Simulation summary

formula, symmetry, system, experimental value, functional, V/N [Å³ per atom]
orthorhombic RhCo3, Cmmm, -, -, PBE, 11.9
HfSi5N8, I-4, -0.8% uniaxial strain along [001], -, PET-MAD-S 1.6 (machine-learned potential), 10.4
monoclinic Y2Sc2GaN5, Cm, -, -, PBEsol, 12.3
orthorhombic K4P3, Cmcm, -, volume 29.86 Å³/atom (diffraction), PBEsol, 29.3
cubic Na2SnCl6, Fm-3m, -, -, r²SCAN, 26.3
alpha-Sn, Fd-3m, -, volume 34.19 Å³/atom (diffraction), revTPSS, 35.0
monoclinic Hf3Zr2N5, C2/m, -3% uniaxial strain along [100], -, PET-MAD-S 1.6 (machine-learned potential), 11.7
orthorhombic Sn2GeSi, Pmm2, +1% biaxial strain in the (001) plane, -, r2SCAN+D3(BJ), 27.9
hexagonal K5NaSe3, P-62m, -, -, PBE, 37.7
tetragonal BaSrZr2O6, P4/mmm, at 3 GPa, -, rigid-ion Morse (force field), 14.3
orthorhombic SnGeO4, Cmmm, -, -, rev-vdW-DF2, 11.3
2H-AgAlO2, -, +0.5% biaxial strain in the (0001) plane, unstrained AgAlO2 (P63/mmc): volume 11.09 Å³/atom (diffraction), PBEsol, 11.0
CuAu-ordered InGaSb2, P-4m2, -1% biaxial strain in the (001) plane, -, LDA, 30.0
monoclinic In2Ga2As3Sb, Cm, -, -, LDA, 26.2
zinc-blende AlP, -, -, -, r²SCAN, 20.6
rhombohedral YAlO3, R32, +2.4% uniaxial strain along [1-100], unstrained YAlO3 (P63/mmc): volume 12.34 Å³/atom (diffraction), r²SCAN, 11.5
orthorhombic Fe3C, Pnma, -1.6% biaxial strain in the (001) plane, "unstrained Fe3C (Pnma): volume 9.67 Å³/atom (100 K, diffraction)", PBEsol, 8.9
orthorhombic Sr2CuO3, Immm, -1.5% uniaxial strain along [010], unstrained Sr2CuO3 (Immm): volume 14.54 Å³/atom (diffraction), SevenNet-0 (machine-learned potential), 14.8
HfTa2NbN4, P-6m2, +3.6% biaxial strain in the (0001) plane, -, PBEsol, 11.2
rhombohedral PI3, R-3, -0.5% uniaxial strain along [1-100], -, r2SCAN+D3(BJ), 39.5
trigonal RuCoPtSi6, P3m1, -, -, PBEsol, 14.3
orthorhombic BaSnTi2O6, Amm2, -, -, SevenNet-0 (machine-learned potential), 13.6
monoclinic HfSi3O8, P2, -0.75% biaxial strain in the (001) plane, -, PET-OMat-S (machine-learned potential), 8.8
tetragonal PbZrO3, P4mm, -, "PbZrO3 (Pbam): volume 14.27 Å³/atom (100 K, diffraction)", PBE, 15.0